## orthorhombic Ca3GeO (Imma)
HSE06 results
calculated band gap: 0.62 eV
experiment: band gap 0.8 eV (powder, diffuse reflectance)

## rhombohedral HgBe4S2Te3 (R3m)
HISS results
calculated band gap: 0.79 eV

## tetragonal RuGa2 (P4/mmm)
PBEsol+DMFT results
calculated band gap: 0.00 eV
experiment: RuGa2 (Fddd): optical gap 0.85 eV (300 K, direct)

## monoclinic In2GaAlP4 (Cm), -1.2% biaxial strain parallel to (100)
HSE06 results
calculated band gap: 1.95 eV
experiment: unstrained Al0.25Ga0.25In0.5P (alloy, F-43m): band gap 2.25 eV (disordered alloy, at direct-indirect crossover composition)

## orthorhombic MgZnSiO4 (Cmc2_1)
LC-ωPBE results
calculated band gap: 10.83 eV

## BaYAgS2Se (Cmcm)
CAM-B3LYP results
calculated band gap: 5.12 eV

## monoclinic K2ThCu2S4 (C2/m), +1.5% biaxial strain parallel to (100)
CAM-B3LYP+SOC results
calculated band gap: 4.94 eV
experiment: unstrained K2ThCu2S4 (C2/m): band gap 2.17 eV (optical measurement)

## orthorhombic Na3Li3TePo2 (Imm2), +1.5% [001] uniaxial strain
mTASK results
calculated band gap: 4.68 eV

## ilmenite-type ZnGeO3 (R-3)
DSH results
calculated band gap: 5.74 eV

## rhombohedral CdBi2PbO6 (R3)
WC results
calculated band gap: 1.85 eV

## tetragonal SrLa2AlC (P4/mmm)
r2SCAN results
calculated band gap: 0.00 eV

## tetragonal NaInTe2 (I-42d)
HSE06 results
calculated band gap: 2.13 eV

## ZnCdI4 (P2221)
DD-RSH-CAM results
calculated band gap: 4.54 eV

## NaCd2InS4 (I-42m)
ωB97X results
calculated band gap: 6.84 eV

## triclinic BaCaSn (P-1)
HSE06 results
calculated band gap: 0.00 eV

## rhombohedral Sr2NBr (R3m)
evGW0@PBEsol results
calculated band gap: 2.80 eV

## eta-AuSn4 (Ccce), +1.6% biaxial strain in (001), no Poisson relaxation
HSE03+SOC results
calculated band gap: 0.00 eV

## LiNbO3-type MgTiO3 (R3c), +1% biaxial strain parallel to (10-10)
r2SCAN results
calculated band gap: 3.87 eV
experiment: unstrained MgTiO3 (R-3): band gap 3.7 eV (298 K)

## tetragonal Li3NbO4 (I4/mmm), 1.5 GPa
rev-vdW-DF2 results
remark: doubtful: the run may have ended in a false, metastable or unconverged electronic or spin state
calculated band gap: 0.00 eV

## monoclinic Mg6S5Se (C2/m)
r2SCAN results
calculated band gap: 3.23 eV

## cubic Rb3AsSe4 (I-43m)
DD-r2SCANH results
calculated band gap: 3.29 eV

## triclinic RbLi2BiBr3Cl3 (P1)
MS-PBEl results
calculated band gap: 3.87 eV

## tetragonal MgLiCuSnS4 (I-4)
rev-vdW-DF2 results
calculated band gap: 0.71 eV

## orthorhombic CdAlNO (Pmc2_1), at the lattice parameters of ZnAlNO
LDA results
calculated band gap: 1.29 eV